Calculated properties

Within r2SCAN+rVV10+SOC, FeGa2Si (P63/mmc) (-2.4% biaxial strain in the (0001) plane) is found to have a V/N of 12.9 Å³/atom. Within PBEsol, CsCu₂Cl₂I (P2₁/m) is found to have a V/N of 27.7 Å³/atom. Within r2SCAN+rVV10, PbSnSSe (P2/m) (-0.5% uniaxial strain along [100]) is found to have a V/N of 26.5 Å³/atom. Within r²SCAN, BeAg2GeTe3Se (P1) is found to have a V/N of 27.2 Å³/atom. CaIn₂PbI₆ (R3) was studied in PET-OMat-S (machine-learned potential), where its V/N equals 46.2 Å³/atom. Within r²SCAN, Mg₄Cu₃AgSb₄ (P4̄3m) is found to have a V/N of 20.5 Å³/atom. CuAl (Pm3̄m) was studied in rSCAN, where its V/N equals 12.9 Å³/atom. In the lab, CuAl (C2/m) shows a volume of 14.03 Å³/atom (diffraction). Within r²SCAN, monoclinic Ga₂S₃ (Cc) (under 2 GPa) is found to have a V/N of 20.9 Å³/atom. Measurements on Ga2S3 (Cc) at ambient pressure find a volume of 21.34 Å³/atom (294 K, diffraction). Within r2SCAN+SOC, PdPt₂Bi₂ (R3̄m) ((0001) in-plane biaxial strain of -2%) is found to have a V/N of 21.0 Å³/atom. Ti₃Se₂ (I4/mmm) was studied in rVV10, where its V/N equals 19.2 Å³/atom. RuAuZn₂ (P4/mmm) was studied in HSE06, where its V/N equals 14.4 Å³/atom. Within HSE06, BaSr5SSe3Te2 (Cm) (-1.6% uniaxial strain along [100]) is found to have a V/N of 33.0 Å³/atom. LaCuSb2 (P4/nmm) was studied in r2SCAN+SOC, where its V/N equals 25.1 Å³/atom. paramontroseite VO2 (Pnma) (-2% biaxial strain in the (001) plane) was studied in HSE06, where its V/N equals 10.5 Å³/atom. In experiments on unstrained VO2 (Pnma), the volume is 11.21 Å³/atom (diffraction). Within MS-PBEl, Y₂O (Fddd) is found to have a V/N of 20.5 Å³/atom. Within rVV10, InAlP₂ (I4̄2d) ((001) in-plane biaxial strain of -1.5%) is found to have a V/N of 23.2 Å³/atom. YScO₃ (Imma) was studied in PBEsol, where its V/N equals 12.3 Å³/atom. Within r²SCAN, face-centered cubic Ru is found to have a V/N of 13.6 Å³/atom. Experiment gives Ru (P63/mmc) a volume of 13.57 Å³/atom (diffraction). Cd4Hg2S3Te3 (Cm) was studied in HISS, where its V/N equals 29.7 Å³/atom. AgCu₂Pt (P6̄m2) was studied in PET-OMAD-S (machine-learned potential), where its V/N equals 13.8 Å³/atom. Within PBEsol+U, Zn2GeSiP4 (I-4) is found to have a V/N of 19.1 Å³/atom. Within OFR2, TaRh7 (Fm-3m) is found to have a V/N of 14.0 Å³/atom. Within LDA, AlNbO₄ (F4̄3m) is found to have a V/N of 23.2 Å³/atom. Cd₄Zn₃S₅Te₂ (R3m) ((0001) in-plane biaxial strain of +1%) was studied in r²SCAN, where its V/N equals 25.6 Å³/atom.